* Ge1 Sb2 Se2 Te2 [I4̄m2], at 2 GPa: DFT-LDA atomic volume 26.1 Å^3/atom
* Hf1 Si2 [I4/mmm]: MACE-MPA-0 (machine-learned potential) atomic volume 16.1 Å^3/atom [measured: Hf1 Si2 (Cmcm): volume 16.23 Å³/atom (diffraction)]
* HfSeTe [P-6m2]: DFT-LDA atomic volume 25.6 Å^3/atom
* Hf1 S8 Sn3 [R3̄m], -0.5% axial strain in the [11̄00] direction: PET-OMat-S+D3(BJ) (machine-learned potential) atomic volume 22.8 Å^3/atom